ilmenite-type MnSnO3 / MS2 (remark: doubtful: it includes the strain energy of another functional's geometry) / energy of formation: -1.79 eV/atom
AgCrS2 in R3m, no. 160, +0.75% [1-100] uniaxial strain / DFT (PBEsol) (remark: doubtful) / hole mass (harmonic mean over directions): 0.750 m_e
HfSiC2 in P6_3mc, no. 186 / DFT (PBE) / mean electron mass: 0.53 m_e
In3GaSb4 in R3m, no. 160, +1.5% [0001] uniaxial strain / DFT (PBE) / mean transverse strain: -0.330 %
ScInN2 in C2/m, no. 12, +1.6% biaxial strain parallel to (001) / DFT (PBEsol) / mean electron mass: 0.15 m_e
InAlSb2 in Cm, no. 8, +0.75% biaxial strain parallel to (010) / DFT (PBEsol) / volume: 32.1 Å³/atom
ScCu2InO4 in P2/m, no. 10 / vdW-DF-C09 / calculated smallest direct gap: 1.346 eV
PbC11 in P-6m2, no. 187 / rev-vdW-DF2 / volume: 11.6 Å³/atom
SiO2 in P6_222, no. 180, -2% [11-20] uniaxial strain / PBE0@PBE / calculated smallest direct gap: 8.293 eV; vs experiment: unstrained SiO2 (P42/mnm): optical gap 8.75 eV (single crystal, 290 K, optical absorption threshold)
Y3AlO6 in R3, -2.4% uniaxial strain along [11-20] / PET-MAD-S 1.6 (machine-learned potential) / volume: 12.6 Å³/atom
NbWMo2Se8 in P3m1, no. 156, pressure: 8 GPa / PBE+D3(BJ) / change in volume: -10.09 %
willemite-II Si3N4 in I-43d, no. 220 / DFT (PBE) (remark: doubtful) / hole mass (harmonic mean over directions): 1.356 m_e